Calculated properties

| Compound | Space group | Theory | Result | lab value |
|---|---|---|---|---|
| GaLiSTe | R3m | PET-MAD-S 1.6+D3(BJ) (machine-learned potential) | elastic constant C44 10.49 GPa | - |
| MgHgZn3S5 | R3m | SevenNet-l3i5+D3(BJ) (machine-learned potential) | elastic constant C44 17.66 GPa | - |
| ScI₃O₉ | P6₃ | SevenNet-0 (machine-learned potential) | elastic constant C44 9.48 GPa; Poisson's ratio (Hill average) 0.250; longitudinal speed of sound in a polycrystal 2.750 km/s; transverse speed of sound in a polycrystal 1.588 km/s; elastic Debye temperature 205.6 K | - |
| Mo₃Ti₃C₂P₄ | P3̄m1 | PET-OMAD-S (machine-learned potential) | elastic constant C44 146.1 GPa; Poisson's ratio (Hill average) 0.258; longitudinal speed of sound in a polycrystal 7.693 km/s; transverse speed of sound in a polycrystal 4.394 km/s; elastic Debye temperature 618.9 K | - |
| FeCo2Ni | P-6m2 | EAM (force field) | elastic constant C44 50.95 GPa; Poisson's ratio (Hill average) 0.347; longitudinal speed of sound in a polycrystal 5.281 km/s; transverse speed of sound in a polycrystal 2.559 km/s; elastic Debye temperature 383.2 K | - |
| ordered AlSe₀.₇₅S₀.₂₅ | P3m1 | PET-MAD-S 1.6+D3(BJ) (machine-learned potential) | elastic constant C44 7.83 GPa | - |
| δ-niobium nitride | - | r2SCAN | elastic constant C44 68.10 GPa | C44 117 GPa (295 K, neutron scattering) |
| zirconium nitride | P6₃/mmc | PET-MAD-S 1.6 (machine-learned potential) | elastic constant C44 140.8 GPa | - |